1. Sb (Fm-3m, No. 225): PBE density of states within about 0.2 eV of the Fermi level 0.720 states/eV per atom, mean Fermi velocity 13.46 10⁵ m/s
2. Ga3Te2S (P-3m1), P3m1 order with 17% unlike pairs: SCAN calculated band gap 0.0 eV
3. Ni3MnCs4F12 (R-3m, No. 166): rSCAN largest spin moment on one atom 4.640 μB
4. Ti2ZrN3 (P-3m1, No. 164), -1.5% (0001) biaxial strain: PET-MAD-S 1.6 (machine-learned potential) energy relative to the unstrained cell 5.592 meV/atom, mean in-plane stress, positive in tension -5.811 GPa
5. ordered WZrS1.5Se2.5 (P3m1, No. 156): GFN1-xTB (tight binding) (remark: doubtful: it relaxed to a cell whose proportions differ from the given one's by over 8%) bulk modulus 53 GPa
6. CrCaCl5 (C2/c, No. 15), FM: RPBE+U net moment 0.4 μB/atom
7. NiPtSi2 (Pmn21, No. 31), uniaxial strain ∥ [010]: +1.5%: PW91 density of states within about 0.2 eV of the Fermi level 0.275 states/eV per atom
8. PtS2 (P-3m1): PBE+D3(BJ) volume 17 Å³/atom; vs lab value: volume = 18.26 Å³/atom (diffraction)
9. Ag2CuSn (P21/m), +1% biaxial strain in the (001) plane: PET-MAD-S 1.6 (machine-learned potential) energy relative to the unstrained cell 0.600 meV/atom, mean in-plane stress, positive in tension 0.548 GPa
10. AsVSe4 (P-6m2, No. 187), at the lattice parameters of SbVSe4: PBE+D3(BJ) density of states within about 0.2 eV of the Fermi level 0.371 states/eV per atom, spin polarisation near the Fermi level -14.40 %, largest spin moment on one atom 0.986 μB
11. MoAlN2 (P-3m1, No. 164): vdW-DF-C09 volume 9 Å³/atom
12. ordered Sc0.8In0.2N (I4/mmm, No. 139): PBEsol volume 11 Å³/atom
13. Bi2ScSbS6 (R3m, No. 160): PET-OMAD-S+D3(BJ) (machine-learned potential) energy of formation -0.8 eV/atom
14. cubic GeTe (Fm-3m, No. 225): PBE volume 27 Å³/atom; vs lab value: volume = 26.81 Å³/atom (diffraction)
15. Co2PBr (P-6m2, No. 187), -1.5% (0001) biaxial strain: PBEsol mean Fermi velocity 2.163 10⁵ m/s, energy relative to the unstrained cell 4.793 meV/atom, mean in-plane stress, positive in tension -3.634 GPa
16. Bi2LaCaO6 (Fm-3m, No. 225): PBE (remark: doubtful) density of states within about 0.2 eV of the Fermi level 0.491 states/eV per atom